Calculated properties

| crystal | symmetry | system | functional | remark | cell volume per atom [A^3/atom] | measured |
|---|---|---|---|---|---|---|
| chalcopyrite AgGaS2 | I-42d | - | SevenNet-0 (machine-learned potential) | - | 22.2 | volume = 21.30 Å³/atom (diffraction) |
| MnFePtNi | No. 99 | +1.5% (100) biaxial strain | MACE-MPA-0 (machine-learned potential) | - | 13.6 | - |
| Zr2V2WMo | No. 12 | - | SevenNet-0 (machine-learned potential) | - | 17.7 | - |
| Pb2CGe | No. 160 | - | PET-OMAD-S (machine-learned potential) | - | 24.6 | - |
| AgInSn | Cm | - | PET-MAD-S 1.6 (machine-learned potential) | doubtful | 22.8 | - |
| KBiHf2O6 | Pmm2 | +1.5% uniaxial strain along [100] | PET-OMat-S (machine-learned potential) | - | 14.5 | - |
| Na2Bi2S3Se | No. 44 | -2.4% [010] uniaxial strain | PBE | - | 24.4 | - |
| molybdenum (Mo) | - | - | MEAM (force field) | - | 15.6 | volume = 15.59 Å³/atom (diffraction) |
| Zn4HfSiO8 | No. 82 | - | r²SCAN | - | 12.4 | - |
| orthorhombic indium(II) sulfide | - | at a pressure of 3 GPa | PBEsol | - | 21.3 | InS (Pnnm) at ambient pressure: volume = 23.29 Å³/atom (diffraction) |
| TiCr2MoN4 | Pmm2 | - | PBEsol | - | 8.7 | - |
| Ba2MgBr6 | P-3m1 | - | PET-OMAD-S (machine-learned potential) | - | 32.9 | - |
| HfZr2WBr12 | No. 166 | - | PET-MAD-S 1.6 (machine-learned potential) | - | 35.9 | - |
| HgCl | Pm-3m | - | PBEsol+D3(BJ) | - | 21.3 | HgCl (I4/mmm): volume = 27.35 Å³/atom (diffraction) |
| Ti3PtSi4 | No. 6 | +1.5% (001) biaxial strain | PBEsol | - | 14.6 | - |
| indium(III) nitride (InN) | - | - | PBE+D3(BJ) | - | 15.8 | volume = 15.39 Å³/atom (diffraction) |